Computed values

VSnS2Se2 (P3m1), +0.8% biaxial strain in the (0001) plane / rev-vdW-DF2 / atomic volume 21.9 A^3/atom
pyrophanite (manganese titanate) (R-3) / DFT (PBEsol) / lattice parameter a 5.089 Å / cell length c 14.14 Å / mass per unit volume 4.739 g/cm^3 / mean nearest-neighbour (NN) spacing 1.925 Å; vs expt.: a = 5.155, c = 14.18 Å (pyrophanite, ilmenite type, 298 K, X-ray diffraction), density 4.605 g/cm³ (pyrophanite, X-ray density)
CdZn6O7 (Imm2) / DFT-LDA (remark: doubtful: it includes the strain energy of another functional's geometry) / E_form -1.54 eV/atom
La2TiBiO6 (R3) / DFT (PBEsol) / computed band gap Eg 0.00 eV
cadmium metavanadate (Fm-3m), at 5 GPa / DFT (PBE) / atomic volume 11.4 A^3/atom; vs expt.: CdV2O6 (C2/m) at ambient pressure: volume 12.01 Å³/atom (diffraction)
hcp thallium / DFT (PBE) / lattice parameter a 3.629 Å / cell length c 5.525 Å / mass per unit volume 10.77 g/cm^3 / mean nearest-neighbour (NN) spacing 3.467 Å; vs expt.: a = 3.457, c = 5.525 Å (hexagonal), density 11.85 g/cm³ (hex)
chalcopyrite copper gallium diselenide / DFT (PBEsol) / mass per unit volume 5.567 g/cm^3 / mean nearest-neighbour (NN) spacing 2.402 Å / lattice parameter a 5.590 Å / cell length c 11.12 Å / average nearest-neighbor distance at the 4-coordinate Ga site 2.445 Å; vs expt.: density 5.56 g/cm³ (chalcopyrite), a = 5.607, c = 10.99 Å
cubic lead titanate / PBE+U / atomic volume 12.8 A^3/atom; vs expt.: PbTiO3 (P4mm): volume 12.66 Å³/atom (90 K, diffraction)
TaVRe (Imma), +1% uniaxial strain along [001] / DFT (PBEsol) / lattice parameter a 5.008 Å / b 5.128 Å / cell length c 7.184 Å / mass per unit volume 15.05 g/cm^3 / mean nearest-neighbour (NN) spacing 2.666 Å / minimum first-shell distance around Re 2.537 Å
HfZrTi2O8 (Pm), +2% uniaxial strain along [001] / DFT (PBE) / atomic volume 19.0 A^3/atom
Sn2GeSi3N8 (Pm) / DFT (PBEsol) / atomic volume 12.5 A^3/atom
AgInTe2 (R3m) / vdW-DF-cx / E_form -0.08 eV/atom; vs expt.: AgInTe2 (I-42d): formation enthalpy -123 kJ/mol
PdFeZn2 (P4/mmm) / DFT (PBE) / E_form -0.21 eV/atom
cadmium metastannate (C2/m), (001) in-plane biaxial strain of -1.2% / DFT (PBEsol) / distance from oxygen to the furthest atom in its first coordination sphere 2.217 Å / strain component in the direction normal to (001) 1.746 %
rock-salt TaC (Fm-3m), +3% uniaxial strain along [001] / revPBE / DOS near EF (about ±0.2 eV) 0.335 states/eV per atom / mean magnitude of the group velocity on the Fermi surface 9.145 10⁵ m/s / longitudinal stress in uniaxial tension (+) or compression (−) 17.45 GPa
Pb4HgSe5 (I4/mmm) / PET-OMat-S (machine-learned potential) / GH 20.50 GPa / Young's modulus (Voigt–Reuss–Hill average) 53.44 GPa / c11 68.89 GPa / c12 39.75 GPa / c13 25.09 GPa / c33 90.00 GPa